PtC6N4H12Cl2 (P-1): calculated and measured properties

Volume
- calculated, r2SCAN+rVV10: 10.64 Å³/atom
- measured: 11.15 Å³/atom (100 K, diffraction)